First-principles data

Formula	Space group	Case	Functional	Remark	Result	experiment
RuVMo2N2	Amm2	-	r2SCAN meta-GGA	-	volume 11.7 Å³/atom	-
Cd4ZnO5	R3m	at 8 GPa	PBEsol+D3	-	calculated band gap E_g 0.00 eV	Cd0.8Zn0.2O (alloy, Fm-3m): optical gap = 2.52 eV (film, Optical gap)
Ga₂HfMg₂Rh₂Zr	P-4m2, tetragonal	P-4m2 order with 100% unlike pairs	BEEF-vdW	-	average DOS within approximately ±0.4 eV of the Fermi level 0.479 states/eV per atom	-
Ir₈Ni₃	C2/m, monoclinic	at 7.5 GPa	r2SCAN meta-GGA	-	a-axis lattice constant 8.391 Å; lattice parameter b 3.711 Å; unit-cell edge length c 9.554 Å; calculated density 19.77 g/cm³; mean nearest-neighbour distance 2.622 Å; shortest bond length from Ir to its first coordination sphere 2.611 Å	-
Al5As4P	I-4	-	DFT (PBEsol)	-	E_f -0.46 eV atom⁻¹	-
F₆Se	Im-3m, cubic	at 6 GPa	rev-vdW-DF2	doubtful	hole effective mass (harmonic mean over directions) 4.558 m_0	-
Ga5NPAs3	Cm	-	HSE06 hybrid DFT	-	E_f -0.37 eV atom⁻¹	-
Ag₂LaSn₂	I4/mmm, tetragonal	-	DFT (PBEsol)	-	volume 23.8 Å³/atom	-
Ti4NiGaN2	P-6m2	-	DFT (PBEsol)	-	E_f -1.22 eV atom⁻¹	-
AlTa₅	Cmmm, orthorhombic	-	r2SCAN meta-GGA	-	distance from tantalum to the furthest atom in its first coordination sphere 3.443 Å	-
BaRuPtO6	P-31m	-	SevenNet-l3i5 (machine-learned potential)	-	bulk modulus B 81 GPa	-
InMnPd₆	P4/mmm, tetragonal	-	PBEsol+DMFT	-	largest persistent d-electron local moment in the paramagnet 4.055 μ_B; largest unscreened (instantaneous) d-shell local moment 4.145 μ_B	-
As₂S₃	P-1, triclinic	+1.5% uniaxial strain along [010], other dimensions held	rev-vdW-DF2	-	hole effective mass (harmonic mean over directions) 1.313 m_0; strain-induced change in total energy 0.337 meV/atom; uniaxial normal stress (compression negative) 0.372 GPa	-
BiSbSe₃	-	two-dimensional structure	DFT (PBEsol)	-	hole effective mass (harmonic mean over directions) 0.637 m_0	-
4H-ZnS	P63mc	+5.4% shear strain between [0001] and [1-100]	r2SCAN meta-GGA	-	hole effective mass (harmonic mean over directions) 0.471 m_0; strain-induced change in total energy 5.460 meV/atom; σ_shear 1.642 GPa	unstrained ZnS (phase not stated): hole mass = 0.57 m_e (weighted average)
O₈PbSc₄Sr	P-31m, trigonal	-	DFT (PBEsol)	without LO-TO splitting	maximum zone-center phonon frequency (no LO-TO splitting) 823 cm⁻¹	-